Computed values

SevenNet-0 (machine-learned potential) gives LN-type ZnTiO$_{3}$ an E$_{f}$ of -2.40 eV/atom. In experiments on ZnTiO3 (R-3), the formation enthalpy is -309.1 kcal/mol, or -2.681 eV/atom (298 K).
DFT-LDA gives SbNiSe$_{3}$ [C2/m] (pressure: 4.5 GPa) a D(E) averaged from about 0.2 eV below to about 0.2 eV above E$_{F}$ of 0.591 states/eV per atom.
DFT (PBEsol) gives Nb$_{2}$TiRe [P2/m] ((001) in-plane biaxial strain of +1.2%) a lowest zone-center optical phonon frequency (negative if imaginary) of 143.2 cm⁻¹.
PET-OMAD-S (machine-learned potential) predicts that ordered Cd$_{0.4}$Zn$_{0.6}$S [R3m] ((0001) in-plane biaxial strain of +2.4%) has an energy relative to the unstrained structure of 8.692 meV per atom and a direction-averaged in-plane stress σ$_{ip}$ (positive for tension) of 2.670 GPa.
SevenNet-l3i5 (machine-learned potential) predicts that Mn$_{3}$Fe$_{3}$Sn$_{2}$ [P$\bar{6}$m2] ((0001) in-plane biaxial strain of +0.5%) has an average volume per atom of 13.8 Å3/atom.
MS2 gives cubic BaTiO$_{3}$ ((001) in-plane biaxial strain of +1%) a calculated min. direct gap of 2.173 eV. When unstrained BaTiO3 (Pm-3m) is measured, the band gap is 3.41 eV (thermal gap from high-temperature equilibrium conductivity (above 600 C), conductivity minimum vs PO2).
GLLB-SC gives wurtzite ZnS [P63mc] (+2% biaxial strain in the (0001) plane, other dimensions held) a calculated min. direct gap of 3.353 eV. In experiments on unstrained ZnS (2H, P63mc), the band gap is 3.91 eV (2 K, gap at Gamma).
DFT (PBEsol) gives InGaAlP$_{3}$ [P3m1] ((0001) in-plane biaxial strain of -1%) (remark: doubtful) an average high-frequency dielectric constant of 9.935 and a n$_{avg}$ (long-wavelength limit, mean over directions) of 3.152.
DFT (PBE) predicts that KNbS$_{3}$ [R3m] (-0.75% uniaxial deformation along [0001]) has an average volume per atom of 24.0 Å3/atom.
TPSS gives rutile (TiO$_{2}$) ((100) in-plane biaxial strain of +0.75%) a calculated min. direct gap of 1.930 eV. As measured, unstrained TiO2 (rutile, P42/mnm) has a smallest direct gap of 3.2 eV.
GW (G0W0@PBE) gives HfSiC$_{2}$ [P3m1] (applied [1$\bar{1}$00]–[0001] shear of +0.75%) a calculated min. direct gap of 1.618 eV.
SevenNet-0 (machine-learned potential) gives PdCoGeSi [Pm] (remark: without LO-TO splitting) a highest phonon wavenumber at q = 0 (without LO–TO splitting) of 378 cm⁻¹.
PBE+U gives Li3Ni3SiO8 [P2/m] a magnetic moment per atom of 0.07 μ_B/atom.
DFT (PBE) gives Hf$_{3}$SiO$_{8}$ [C2/m] an average volume per atom of 11.4 Å3/atom.
DFT (PBE) predicts that Li$_{6}$CSe [P$\bar{6}$m2] has a C$_{33}$ of 87.34 GPa, a C$_{44}$ of 17.25 GPa, a ν$_{H}$ of 0.269, a v$_{L}$ (polycrystal) of 5.506 km/s, a polycrystalline transverse sound velocity of 3.094 km/s and a Debye temperature from elastic constants of 427.4 K.
SCAN predicts that Si7C4Ge3 [R3m] (at 1 GPa) has a calculated electronic band gap of 0.00 eV.
DFT-LDA gives a two-dimensional (2D) nanosheet of VTe$_{2}$ a magnetic moment per atom of 0.15 μ_B/atom.
PBEsol+D3(BJ) gives a sheet of I (remark: doubtful: it relaxed to a cell whose proportions differ from the given one's by over 8%) a work function Φ of 5.41 eV.
DFT (PBE) predicts that Pt$_{2}$Cu$_{3}$Al$_{5}$ [P4/mmm] ((001) in-plane biaxial strain of +1.5%) has a unit-cell edge length a of 3.190 Å, a unit-cell edge length c of 13.92 Å, a density ρ of 8.390 g cm⁻³, a mean nearest-neighbour distance of 2.635 Å, a smallest first-neighbour distance of platinum of 2.645 Å and a maximum first-shell Pt–neighbour separation r$_{max}$ of 3.190 Å.
DFT-LDA gives WHfO4 [Cmmm] (remark: doubtful: it includes the strain energy of another functional's geometry) an E$_{f}$ of -2.89 eV/atom.
DFT (PBE) gives ScNbO$_{4}$ [P$\bar{4}$m2] (remark: doubtful: it includes the strain energy of another functional's geometry) an E$_{f}$ of -3.10 eV/atom.
DFT-LDA gives ordered Mg$_{0.5}$Zn$_{0.5}$Te [P3m1] ((0001) biaxial strain, ε$_{∥}$ = +2.4%, ε$_{⊥}$ = 0) an electron band mass of 0.11 m₀.
DFT (PBE) predicts that ordered Na$_{0.5}$Li$_{0.5}$NbO$_{3}$ [R3] (pressure: 3 GPa) has an average volume per atom of 11.4 Å3/atom.
GFN1-xTB (tight binding) gives a two-dimensional (2D) nanosheet of PtSSe (isotropic in-plane strain of +0.8%) a lowest zone-center optical phonon frequency (negative if imaginary) of 173.3 cm⁻¹.
DFT (PBE) gives In3GaTe2Se2 [F222] (+1% biaxial strain in the (100) plane) a maximum first-shell Te–neighbour separation r$_{max}$ of 2.840 Å and a strain perpendicular to the (100) plane of -0.418 %.
DFT-LDA gives CdI2-type MnI$_{2}$ (pressure: 6 GPa) (remark: not the ground state; doubtful: the gap is so narrow that the bands may be crossed or inverted) a calculated electronic band gap of 0.05 eV. In experiments on MnI2 (P-3m1), the band gap is 4.4 eV (film, 1 layer, scanning tunnelling microscopy and spectroscopy).
MACE-MPA-0 (machine-learned potential) predicts that Nb3Mo [Fm-3m] has a lowest zone-center optical phonon frequency (negative if imaginary) of 174.6 cm⁻¹.
PET-OMAD-S (machine-learned potential) gives Ga$_{5}$AlN$_{6}$ [Cm] a bulk modulus B$_{0}$ of 185 GPa.
DFT (PBE) gives ordered HfGe$_{0.5}$Si$_{0.5}$O$_{4}$ [P3m1] a calculated electronic band gap of 3.85 eV.
MACE-MPA-0 (machine-learned potential) gives AuBr [P6$_{3}$mc] (remark: doubtful: it includes the strain energy of another functional's geometry) a total energy with respect to the I41/amd structure of 234.0 meV per atom.
DFT (PBE) predicts that TaWN2 [P3m1] (+1.6% biaxial strain in the (0001) plane, other dimensions held) has a mean nearest-neighbour distance of 1.993 Å, a smallest first-neighbour distance of tungsten of 1.978 Å and a maximum first-shell W–neighbour separation r$_{max}$ of 2.123 Å.
DFT (PBE) predicts that Na$_{2}$NiO$_{2}$ [Cmc2$_{1}$] has an average volume per atom of 12.2 Å3/atom. Experiment gives it a volume of 11.84 Å³/atom (diffraction).